{"compound": "wurtzite H4NF", "system": "at 12 GPa", "method": "PET-OMat-S+D3(BJ) (machine-learned potential)", "atomic volume [Å³/atom]": 7.2, "measured": "H4NF (P63mc) at ambient pressure: volume = 10.17 Å³/atom (diffraction)"}
{"compound": "Ge2Si", "space_group": "P-62m", "method": "DFT (PBEsol)", "density of states within about 0.2 eV of the Fermi energy [states/eV per atom]": 0.462}
{"compound": "Co2ZrGe2", "space_group": "I4/mmm, #139", "method": "HSE03", "calculated Eg [eV]": 0.00}
{"compound": "NaAsSe2", "space_group": "R-3m, #166", "method": "WC", "conduction-band effective mass [mₑ]": 0.14}